Simulation summary

PBEsol0 gives LaScAl2O6 in P21/c a theoretical Eg of 6.0 eV. GGA-PBEsol gives Co3InO6 in R3 an atomic volume of 9 Å³/atom. HSE06@PBE gives Cs2SnICl5 in I4mm a theoretical Eg of 2.6 eV. GGA-PBE predicts that GaAlBP3 in P3m1 has an atomic volume of 18 Å³/atom. SevenNet-0 (machine-learned potential) predicts that ThSbSe in P4/nmm (remark: without LO-TO splitting) has an ω_max(Γ) of 135 1/cm. GGA-PBE predicts that Ruddlesden–Popper Li2SrNb2O7 in I4/mmm (+1% biaxial strain parallel to (001)) has a theoretical Eg of 1.6 eV. LDA gives ordered ScGa0.5Al0.5O3 in P-6m2 (16 GPa) a directionally averaged hole effective mass (harmonic mean) of 1.048 m₀. HSEsol gives ZnSn3O4 in Pmm2 a theoretical Eg of 0.9 eV. LDA predicts that Sr2TiNbO6 in P4/mmm (+1.5% biaxial strain parallel to (001)) has a DOS within ~0.2 eV of EF of 0.202 states/eV per atom. BLYP+D3(BJ) gives ordered Mg0.5Cd0.25Zn0.25Se in P3m1 a formation energy from the elements of -1.0 eV/atom. bond-order (force field) predicts that cadmoselite (CdSe) (+2.4% biaxial strain parallel to (0001)) has an E_strain of 8.617 meV/atom and a mean in-plane stress σ∥ (positive = tensile) of 2.074 GPa. GGA-PBE gives Na2NiCl4 in I41/amd (FM ordering) a magnetic moment per atom of 0.3 Bohr magnetons per atom. GGA-PBEsol predicts that ordered Sn0.25Ge0.75O2 in Immm (+2.4% [010] uniaxial strain) has a directionally averaged hole effective mass (harmonic mean) of 1.350 m₀, an E_strain of 5.926 meV/atom and a tension-positive uniaxial stress of 8.050 GPa. GGA-PBEsol predicts that Ge3SSe2 in Immm has an atomic volume of 21 Å³/atom. MS2 gives Fe3Co3Si2 in R3m (+1% biaxial strain in the (0001) plane) a DOS within ~0.2 eV of EF of 0.208 states/eV per atom, a spin polarization near the Fermi level of 81.86 % and a maximum local spin moment of 2.858 μB. GGA-PBE predicts that Nd2Mn4Ni13 in R3m has a lattice constant a of 8.450 Å and a lattice parameter c of 12.32 Å. GGA-PBE gives EuPd2Ge2 in P4/nmm (12 GPa) a lattice constant a of 4.188 Å, a lattice parameter c of 10.10 Å, a theoretical density of 9.563 g/cm³, an average distance from each atom to its closest neighbor of 2.587 Å, a min. Pd–1NN distance of 2.399 Å and a longest Pd–neighbour distance in the first coordination sphere of 2.479 Å. AM05 predicts that CsPbICl2 in P4/mmm has a theoretical direct band gap of 1.495 eV. When CuSe (klockmannite, P63/mmc) is measured, the density is 6.122 g/cm³ (298 K, X-ray density). PBE+D3(BJ) predicts that CuSe in P63mc has a theoretical density of 5.932 g/cm³, an average distance from each atom to its closest neighbor of 2.343 Å, a lattice constant a of 3.732 Å, a lattice parameter c of 6.615 Å and a closest interatomic contact involving copper of 2.343 Å. PET-OMat-S (machine-learned potential) predicts that Ta2TiN3 in P-6 has an atomic volume of 11 Å³/atom. As measured, ZnS (F-43m) has a volume of 19.78 Å³/atom (diffraction). GGA-PBE gives zinc-blende ZnS in F-43m an atomic volume of 20 Å³/atom. GGA-PBEsol predicts that TiSi2O6 in C2 ((100) plane strained biaxially by +2%, remaining dimensions unchanged) has an average distance from each atom to its closest neighbor of 1.648 Å, a min. O–1NN distance of 1.627 Å and a longest O–neighbour distance in the first coordination sphere of 1.807 Å. GGA-PBEsol predicts that ordered Hg0.25Zn0.75S0.5Te0.5 in P3m1 ((0001) plane strained biaxially by -1.5%, remaining dimensions unchanged) has an E_strain of 4.710 meV/atom and a mean in-plane stress σ∥ (positive = tensile) of -1.933 GPa. When TiAl3 (I4/mmm) is measured, the shear modulus is 93 GPa (tI8, polycrystal, average of single-crystal constants), the Young's modulus is 220 GPa (nanoindentation), the C11 is 217.7 GPa (tetragonal, single crystal) and the C12 is 57.7 GPa (tetragonal, single crystal). r²SCAN gives D022 TiAl3 in I4/mmm a DOS within ~0.2 eV of EF of 0.408 states/eV per atom, a Fermi velocity averaged over the Fermi surface of 4.967 10⁵ m/s, a G_VRH of 96.90 GPa, a polycrystalline Young's modulus (Hill) of 227.2 GPa, a C11 of 209.4 GPa and a C12 of 92.05 GPa.